{"formula": "ZrAuAl2", "sg": "#123", "xc": "PBEsol", "remark": "without LO-TO splitting", "top optical phonon [cm-1]": 324}
{"formula": "BaNi2Cd", "sg": "R-3m", "xc": "HSE06", "remark": "without LO-TO splitting", "top optical phonon [cm-1]": 204}
{"formula": "Zn6SSe2Te3", "sg": "#156", "xc": "PET-OMAD-S (machine-learned potential)", "remark": "without LO-TO splitting", "top optical phonon [cm-1]": 304}
{"formula": "WIr2Ni", "sg": "P4/mmm", "xc": "LDA", "remark": "without LO-TO splitting", "top optical phonon [cm-1]": 210}
{"formula": "BeZnS2", "sg": "#26", "xc": "PET-OMAD-S+D3(BJ) (machine-learned potential)", "remark": "without LO-TO splitting", "top optical phonon [cm-1]": 600}
{"formula": "Re4S4Te3Se", "sg": "R3m", "case": "+0.5% biaxial strain in the (0001) plane", "xc": "r2SCAN", "remark": "without LO-TO splitting", "top optical phonon [cm-1]": 457}
{"formula": "LiNbO3-type zinc tin trioxide", "case": "+0.75% uniaxial strain parallel to [0001]", "xc": "PBEsol", "remark": "without LO-TO splitting", "top optical phonon [cm-1]": 666}
{"formula": "ScGe", "sg": "Cmcm", "xc": "PET-MAD-S 1.6 (machine-learned potential)", "remark": "without LO-TO splitting", "top optical phonon [cm-1]": 262}
{"formula": "TlBiCl6", "sg": "#149", "xc": "vdW-DF", "remark": "without LO-TO splitting", "top optical phonon [cm-1]": 238}
{"formula": "rock-salt zirconium(IV) carbide", "xc": "r2SCAN", "remark": "without LO-TO splitting", "top optical phonon [cm-1]": 406, "measured": "zone-centre TO phonon 13 THz (zone-centre optical mode, TO and LO not distinguished)"}
{"formula": "SrCaCd", "sg": "#129", "xc": "r2SCAN", "remark": "without LO-TO splitting", "top optical phonon [cm-1]": 203}
{"formula": "NiAuPb2", "sg": "P-3m1", "case": "-2.4% biaxial strain in the (10-10) plane", "xc": "HSE06", "remark": "without LO-TO splitting", "top optical phonon [cm-1]": 225}
{"formula": "ordered YPd2Sn0.5Si1.5", "sg": "#38", "case": "constrained to the Y2Mn4SnSi3 lattice", "xc": "PET-OMat-S (machine-learned potential)", "remark": "without LO-TO splitting", "top optical phonon [cm-1]": 450}
{"formula": "Cs2Pb2I2Cl3Br", "sg": "Amm2", "case": "+5.4% shear strain between [100] and [001]", "xc": "CAM-B3LYP", "remark": "without LO-TO splitting", "top optical phonon [cm-1]": 217}
{"formula": "V5Ru", "sg": "Cmmm", "xc": "HSE06", "remark": "without LO-TO splitting", "top optical phonon [cm-1]": 318}
{"formula": "Ta2WTiC4", "sg": "#38", "xc": "PET-OMat-S (machine-learned potential)", "remark": "without LO-TO splitting", "top optical phonon [cm-1]": 645}
{"formula": "Ta5Nb", "sg": "#123", "xc": "PBEsol", "remark": "without LO-TO splitting", "top optical phonon [cm-1]": 193}
{"formula": "TeSe2", "sg": "#5", "case": "-1% uniaxial strain parallel to [010]", "xc": "PET-OMat-S+D3(BJ) (machine-learned potential)", "remark": "doubtful: it relaxed to a cell whose proportions differ from the given one's by over 8%; without LO-TO splitting", "top optical phonon [cm-1]": 181}
{"formula": "ZrSn2Se4Te2", "sg": "#156", "case": "+1.5% equibiaxial strain in (0001)", "xc": "rVV10", "remark": "without LO-TO splitting", "top optical phonon [cm-1]": 215}
{"formula": "Ac4N2S3", "sg": "#12", "xc": "HSE06", "remark": "without LO-TO splitting", "top optical phonon [cm-1]": 541}
{"formula": "AlB3P2Sb2", "sg": "#35", "xc": "LDA", "remark": "without LO-TO splitting", "top optical phonon [cm-1]": 634}
{"formula": "MoCuFeAl", "sg": "#99", "xc": "SevenNet-0 (machine-learned potential)", "remark": "doubtful: it relaxed to a cell whose proportions differ from the given one's by over 8%; without LO-TO splitting", "top optical phonon [cm-1]": 397}
{"formula": "ZrTi2AlB", "sg": "#123", "xc": "PBEsol", "remark": "without LO-TO splitting", "top optical phonon [cm-1]": 686}
{"formula": "PbCd3S4", "sg": "#8", "case": "+1% equibiaxial strain in (100)", "xc": "MACE-MPA-0 (machine-learned potential)", "remark": "without LO-TO splitting", "top optical phonon [cm-1]": 276}
{"formula": "Ti2S2SeTe", "sg": "P3m1", "case": "on the lattice of Hf2S2SeTe", "xc": "rVV10", "remark": "without LO-TO splitting", "top optical phonon [cm-1]": 280}
{"formula": "1T-HfS2", "sg": "P-3m1", "case": "at 8 GPa", "xc": "PET-OMAD-S+D3(BJ) (machine-learned potential)", "remark": "without LO-TO splitting", "top optical phonon [cm-1]": 372, "measured": "HfS2 (P-3m1) at ambient pressure: highest zone-centre phonon 338 cm⁻¹ (Raman at room temperature)"}
{"formula": "SiGe4C", "sg": "#156", "case": "+2.25% axial strain along [1-100] at fixed cross-section", "xc": "GFN1-xTB (tight binding)", "remark": "without LO-TO splitting", "top optical phonon [cm-1]": 529}
{"formula": "Ni2AuGa", "sg": "#123", "case": "ε_biax = +2.4% in the (001) plane, all other strains zero", "xc": "HSE06", "remark": "without LO-TO splitting", "top optical phonon [cm-1]": 214}
{"formula": "O (oxygen)", "sg": "#67", "xc": "LDA", "remark": "without LO-TO splitting", "top optical phonon [cm-1]": 1609}
{"formula": "TiW2CN2", "sg": "#156", "xc": "PET-OMat-S (machine-learned potential)", "remark": "without LO-TO splitting", "top optical phonon [cm-1]": 704}
{"formula": "ordered Ba0.5Ca0.5AgSn", "sg": "#44", "case": "-2.25% equibiaxial strain in (100)", "xc": "r2SCAN", "remark": "without LO-TO splitting", "top optical phonon [cm-1]": 160}
{"formula": "LuGaSe2", "sg": "R-3m", "xc": "WC", "remark": "without LO-TO splitting", "top optical phonon [cm-1]": 175}